Calculated properties

formula  symmetry  case  method  remark  result  measured
Sn2GeSi3N8  C2/m, no. 12  Pb-for-Ge substitution (PbGe), 1 in 4  r²SCAN  -  a-axis length 10.15 Å; b lattice parameter 5.902 Å; cell parameter along the c axis 5.885 Å; average nearest-neighbor distance at the 6-coordinate dopant site 2.224 Å; per-atom volume change ΔV/V0 1.900 %  -
SrAg9Zn3  C2/m, no. 12  -  r²SCAN  -  a-axis length 5.285 Å; b lattice parameter 13.53 Å; cell parameter along the c axis 7.010 Å  -
6R-tantalum diselenide  -  Sn-for-Se substitution (SnSe) (site 4 of 4), 25% Sn  r²SCAN+rVV10  -  a-axis length 3.388 Å; cell parameter along the c axis 38.34 Å; average nearest-neighbor distance at the 3-coordinate dopant site 2.913 Å; per-atom volume change ΔV/V0 -3.852 %  -
Na3Cu2SbO6  C2/m, no. 12  -  r²SCAN  not the ground state  a-axis length 5.740 Å; b lattice parameter 8.834 Å; cell parameter along the c axis 5.835 Å  a = 5.676, b = 8.866, c = 5.838 Å (X-ray diffraction, on the paper's own axes)
ScZr3Sb2P2  Cm, no. 8  -  r²SCAN  -  a-axis length 6.658 Å; b lattice parameter 3.844 Å; cell parameter along the c axis 13.39 Å; density ρ 6.048 g/cm³; average nearest-neighbor distance 2.703 Å; average distance d_avg from Sc to the 3 nearest atoms 2.626 Å  -
W3MoS5Te3  P3m1, no. 156  -  r²SCAN+rVV10  -  a-axis length 3.294 Å; cell parameter along the c axis 26.34 Å  -
L12 NbRu3  Pm-3m  Pd substituting for Ru, 1 in 24  r²SCAN  -  a-axis length 3.873 Å; average nearest-neighbor distance at the 12-coordinate dopant site 2.761 Å; per-atom volume change ΔV/V0 0.154 %  -
Zn4HfSnO8  P2/m  -  r²SCAN  -  a-axis length 5.201 Å; b lattice parameter 3.253 Å; cell parameter along the c axis 9.618 Å  -
ZrTa2N4  Cmcm, no. 63  As-for-N substitution (AsN) (next to 4 Ta), 6.25% As  r²SCAN  -  a-axis length 3.116 Å; b lattice parameter 10.42 Å; cell parameter along the c axis 10.09 Å; average nearest-neighbor distance at the 4-coordinate dopant site 2.461 Å; per-atom volume change ΔV/V0 4.594 %  -
CaIrPtSi2  P4/nmm, no. 129  -  r²SCAN  -  a-axis length 4.116 Å; cell parameter along the c axis 10.03 Å  -
zinc-blende aluminum arsenide  F-43m, no. 216  Nb-for-Al substitution (NbAl), 1 in 27  r²SCAN  -  a-axis length 5.692 Å; average nearest-neighbor distance at the 4-coordinate dopant site 2.550 Å; per-atom volume change ΔV/V0 0.698 %  -
SnGe  Cm  P substituting for Ge (site 4 of 4), 1 in 16  r²SCAN  -  a-axis length 16.05 Å; b lattice parameter 4.344 Å; cell parameter along the c axis 7.459 Å; average nearest-neighbor distance at the 4-coordinate dopant site 2.614 Å; per-atom volume change ΔV/V0 -0.279 %  -
Sr3CaAl8  Cm, no. 8  -  PBEsol  -  a-axis length 9.950 Å; b lattice parameter 5.747 Å; cell parameter along the c axis 9.981 Å  -
WO3 (tungsten(VI) oxide)  P-421m, no. 113  Bi-for-W substitution (BiW), 25% Bi  PBEsol  -  a-axis length 7.793 Å; cell parameter along the c axis 3.876 Å; average nearest-neighbor distance at the 6-coordinate dopant site 2.057 Å; per-atom volume change ΔV/V0 5.421 %  -
Pt5NiGe3  Cm, no. 8  -  r²SCAN  -  a-axis length 6.523 Å; b lattice parameter 11.52 Å; cell parameter along the c axis 3.576 Å  -
MgMnCo3O8  C2  -  PBEsol  -  a-axis length 9.617 Å; b lattice parameter 5.559 Å; cell parameter along the c axis 6.838 Å  -
RuNiCu8Al2  P3m1  -  r²SCAN  -  a-axis length 4.078 Å; cell parameter along the c axis 9.980 Å  -
Mg2Cu3Ge  P63/mmc  -  r²SCAN  -  a-axis length 5.018 Å; cell parameter along the c axis 7.970 Å  a = 5.058, c = 8.051 Å (Cu3Mg2Si type, hexagonal, single crystal)
Au3Ag4Sn2  C2/m, no. 12  -  r²SCAN  -  a-axis length 9.604 Å; b lattice parameter 4.181 Å; cell parameter along the c axis 8.970 Å; density ρ 12.43 g/cm³; average nearest-neighbor distance 2.931 Å; conventional unit-cell parameter β 110.9 °  -
Cu2GaAlS4  I-42m, no. 121  Cl-for-S substitution (ClS), 1 in 16  r²SCAN  -  a-axis length 5.298 Å; cell parameter along the c axis 10.72 Å; average nearest-neighbor distance at the 4-coordinate dopant site 2.581 Å; per-atom volume change ΔV/V0 2.054 %  -
TiAuIn2  P4/mmm, no. 123  Cd-for-In substitution (CdIn), 1 in 16  r²SCAN  -  a-axis length 4.312 Å; cell parameter along the c axis 4.107 Å; average nearest-neighbor distance at the 12-coordinate dopant site 2.992 Å; per-atom volume change ΔV/V0 -0.215 %  -
TaTi2O6  P42/mnm  Cl substituting for O (site 1 of 2), 1 in 24  r²SCAN  -  a-axis length 4.733 Å; cell parameter along the c axis 9.091 Å; average nearest-neighbor distance at the 3-coordinate dopant site 2.374 Å; per-atom volume change ΔV/V0 2.978 %  -
mercury pyroantimonate pyrochlore  -  -  HSE06  -  a-axis length 10.38 Å  -
Ca2AuGa  Amm2, no. 38  -  r²SCAN  -  a-axis length 4.514 Å; b lattice parameter 4.170 Å; cell parameter along the c axis 10.95 Å; density ρ 5.587 g/cm³; average nearest-neighbor distance 2.879 Å; minimum interatomic distance 2.661 Å  -